formula & space group & system & method & remark & result & experiment \\
\hline
Ti₂CS₂ & I4/mmm, tetragonal & under +1.12% shear between [110] and [001] & DFT-LDA & - & density of electronic states g(E) within roughly 0.2 eV on either side of the Fermi level 0.329 states/eV per atom & - \\
IrPtSi₄ & P4/mmm, tetragonal & under +4.5% shear between [100] and [001] & DFT (PBE) & - & density of electronic states g(E) within roughly 0.2 eV on either side of the Fermi level 0.201 states/eV per atom; E_strained − E_unstrained 5.294 meV/atom; shear stress τ 2.342 GPa & - \\
CsCl-type MgRh & Pm-3m & - & AM05 & doubtful & density of electronic states g(E) within roughly 0.2 eV on either side of the Fermi level 0.637 states/eV per atom & - \\
CoPd & Pm & +2.25% shear strain between [001] and [010] & DFT (PBEsol) & - & density of electronic states g(E) within roughly 0.2 eV on either side of the Fermi level 1.032 states/eV per atom; spin polarization ratio near the Fermi energy -70.93 %; largest local spin magnetic moment μ_spin 1.914 μ_B; E_strained − E_unstrained 1.336 meV/atom; shear stress τ 1.495 GPa & unstrained CoPd (alloy, Fm-3m): ordered moment = 2 μB (for Co, neutron diffuse scattering) \\
gamma-TiH & P4₂/mmc, tetragonal & at 7.5 GPa & RPBE & - & density of electronic states g(E) within roughly 0.2 eV on either side of the Fermi level 0.530 states/eV per atom; mean Fermi speed 2.696 10⁵ m/s & - \\
WHfS₂Te₂ & P6̄m2, hexagonal & - & DFT-LDA & - & density of electronic states g(E) within roughly 0.2 eV on either side of the Fermi level 0.473 states/eV per atom & - \\
HfC & Fm3̄m, cubic & lattice fixed to that of HfN & DFT (PBEsol) & - & density of electronic states g(E) within roughly 0.2 eV on either side of the Fermi level 0.143 states/eV per atom & - \\
PtCoNi2Si4 & Pm & on the lattice of PtPdNi2Si4 & DFT (PBEsol) & - & density of electronic states g(E) within roughly 0.2 eV on either side of the Fermi level 0.302 states/eV per atom & - \\
AuTlSe₂ & I4̄m2, tetragonal & ε_biax = +1% in the (001) plane, all other strains zero & DFT (PBEsol) & - & density of electronic states g(E) within roughly 0.2 eV on either side of the Fermi level 0.720 states/eV per atom; mean Fermi speed 4.217 10⁵ m/s; E_strained − E_unstrained 1.021 meV/atom; mean in-plane stress σ_∥ (positive = tensile) 0.748 GPa & - \\
GaAlNP & Pmm2, orthorhombic & -0.75% axial strain in the [100] direction & DFT (PBE) & doubtful & density of electronic states g(E) within roughly 0.2 eV on either side of the Fermi level 0.047 states/eV per atom & - \\
Nb₂AsP & Imm2, orthorhombic & under biaxial strain of -0.5% in the (001) plane & DFT (PBEsol) & doubtful & density of electronic states g(E) within roughly 0.2 eV on either side of the Fermi level 0.188 states/eV per atom & - \\
Ga₂AsSb & P3m1, trigonal & lattice fixed to that of In₂AsSb & PBE+D4 & doubtful & density of electronic states g(E) within roughly 0.2 eV on either side of the Fermi level 0.070 states/eV per atom & - \\
CuScZr₂ & Pmm2, orthorhombic & at 6 GPa & DFT (PBE) & - & density of electronic states g(E) within roughly 0.2 eV on either side of the Fermi level 1.302 states/eV per atom & - \\
PdSe & P6₃/mmc, hexagonal & - & DFT-LDA & - & density of electronic states g(E) within roughly 0.2 eV on either side of the Fermi level 0.480 states/eV per atom; mean Fermi speed 4.768 10⁵ m/s & - \\
LiGaSSe & P3m1, trigonal & - & PBE+D3(BJ) & - & density of electronic states g(E) within roughly 0.2 eV on either side of the Fermi level 0.244 states/eV per atom & - \\
AgAl & P6̄m2, hexagonal & under biaxial strain of +1.6% in the (0001) plane & revPBE+D3(BJ)+SOC & - & density of electronic states g(E) within roughly 0.2 eV on either side of the Fermi level 0.247 states/eV per atom; mean Fermi speed 9.559 10⁵ m/s & - \\
Au₂Ga₂Se₃Te & P3m1, trigonal & - & PBE+D3(BJ) & - & density of electronic states g(E) within roughly 0.2 eV on either side of the Fermi level 0.329 states/eV per atom & - \\
Pb₂FeCoO₆ & Fm3̄m, cubic & - & rSCAN & - & density of electronic states g(E) within roughly 0.2 eV on either side of the Fermi level 0.493 states/eV per atom; spin polarization ratio near the Fermi energy -28.61 %; largest local spin magnetic moment μ_spin 3.042 μ_B & - \\
Sr₂ZrRuO₆ & I4/m, tetragonal & - & DFT-LDA & - & density of electronic states g(E) within roughly 0.2 eV on either side of the Fermi level 0.310 states/eV per atom; spin polarization ratio near the Fermi energy -65.93 %; largest local spin magnetic moment μ_spin 1.027 μ_B & - \\
TaTi₂N₃ & Cm, monoclinic & - & DFT (r2SCAN) & - & density of electronic states g(E) within roughly 0.2 eV on either side of the Fermi level 0.654 states/eV per atom & - \\
Ag₂AuI₃ & P3̄m1, trigonal & - & r2SCAN+D3(BJ)-ATM & doubtful & density of electronic states g(E) within roughly 0.2 eV on either side of the Fermi level 0.087 states/eV per atom & - \\
Fe₅Co₄Ni & Cmmm, orthorhombic & under biaxial strain of +1.6% in the (001) plane & DFT (PBEsol) & - & density of electronic states g(E) within roughly 0.2 eV on either side of the Fermi level 0.995 states/eV per atom; spin polarization ratio near the Fermi energy -72.59 %; largest local spin magnetic moment μ_spin 2.706 μ_B; E_strained − E_unstrained 1.863 meV/atom; mean in-plane stress σ_∥ (positive = tensile) 2.242 GPa & - \\
MnZn & Pm3̄m, cubic & - & PW91 & not the ground state & density of electronic states g(E) within roughly 0.2 eV on either side of the Fermi level 0.511 states/eV per atom; mean Fermi speed 2.787 10⁵ m/s; spin polarization ratio near the Fermi energy -35.69 %; largest local spin magnetic moment μ_spin 2.785 μ_B & Mn0.50Zn0.50 (alloy, β1, CsCl type, Pm-3m): ordered moment = 3.4 μB (for Mn, canted, total Mn moment, neutron diffraction) \\
NbRu₂Pt & Fm3̄m, cubic & - & RPBE & - & density of electronic states g(E) within roughly 0.2 eV on either side of the Fermi level 1.421 states/eV per atom; mean Fermi speed 2.992 10⁵ m/s & - \\
B2 ScRu & Pm-3m & +3% uniaxial strain along [110] & PW91 & - & density of electronic states g(E) within roughly 0.2 eV on either side of the Fermi level 0.926 states/eV per atom; mean Fermi speed 5.111 10⁵ m/s; E_strained − E_unstrained 6.091 meV/atom; tension-positive uniaxial stress 3.817 GPa & - \\
layered perovskite Sr2RuO4 & I4/mmm & -4.5% biaxial strain in the (001) plane, other dimensions held & DFT (PBEsol) & - & density of electronic states g(E) within roughly 0.2 eV on either side of the Fermi level 0.343 states/eV per atom; E_strained − E_unstrained 83.56 meV/atom; mean in-plane stress σ_∥ (positive = tensile) -25.37 GPa & - \\
MgLuIn₃Tl₃ & P4̄m2, tetragonal & ε_biax = +1% in the (001) plane, all other strains zero & DFT (PBE) & - & density of electronic states g(E) within roughly 0.2 eV on either side of the Fermi level 0.535 states/eV per atom; E_strained − E_unstrained 1.539 meV/atom; mean in-plane stress σ_∥ (positive = tensile) 0.811 GPa & - \\
Na₂MoCl₃Br₃ & R3m, rhombohedral & - & DFT (PBE) & - & density of electronic states g(E) within roughly 0.2 eV on either side of the Fermi level 0.604 states/eV per atom; spin polarization ratio near the Fermi energy 100 %; largest local spin magnetic moment μ_spin 1.682 μ_B & - \\
IrMoO₅ & Amm2, orthorhombic & under biaxial strain of -1.2% in the (001) plane & DFT (r2SCAN) & - & density of electronic states g(E) within roughly 0.2 eV on either side of the Fermi level 0.233 states/eV per atom; E_strained − E_unstrained 7.371 meV/atom; mean in-plane stress σ_∥ (positive = tensile) -7.344 GPa & - \\
Ag₃CuIn₄ & Pmm2, orthorhombic & under biaxial strain of +1.5% in the (001) plane & DFT (PBE) & - & density of electronic states g(E) within roughly 0.2 eV on either side of the Fermi level 0.381 states/eV per atom & - \\
BiVP₂Br₂ & P6̄m2, hexagonal & - & PBE+D3(BJ) & - & density of electronic states g(E) within roughly 0.2 eV on either side of the Fermi level 0.550 states/eV per atom & - \\
CuFeSeTe & R3m, rhombohedral & - & DFT (PBEsol) & - & density of electronic states g(E) within roughly 0.2 eV on either side of the Fermi level 0.748 states/eV per atom; mean Fermi speed 3.513 10⁵ m/s; spin polarization ratio near the Fermi energy -27.21 %; largest local spin magnetic moment μ_spin 2.544 μ_B & - \\